DSH predicts that Al5PAsSb3 (space group #44) has a computed energy band gap of 1.75 eV. GW (G₀W₀@r²SCAN) gives CdAs2O6 (space group #162) a computed energy band gap of 4.65 eV. HSE06 predicts that the cesium potassium silver antimonide CsKAgSb (space group #11) (under biaxial strain of -3.6% in the (001) plane) has a computed energy band gap of 1.51 eV. OFR2 gives zincblende ZnTe (+1.5% [110]/[001] shear strain) a computed energy band gap of 1.51 eV. In experiments on unstrained ZnTe (F-43m), the band gap is 2.39 eV (2 K). PBEsol gives 2H β-CuCNS (+3.6% [0001]/[1-100] shear strain) a computed energy band gap of 1.87 eV. When unstrained CuCNS (P63mc) is measured, the band gap is 3.6 eV. TASK gives InSbTe3 (space group R3m) (+3% shear strain between [1-100] and [0001]) a computed energy band gap of 0.30 eV. PBEsol0 predicts that the lanthanum yttrium oxide LaYO4 (space group #1) (under biaxial strain of +4.5% in the (010) plane) has a computed energy band gap of 5.04 eV. LDA gives Ga3AlP2As2 (space group Fmm2) (+3.6% shear strain between [010] and [001]) a computed energy band gap of 0.94 eV.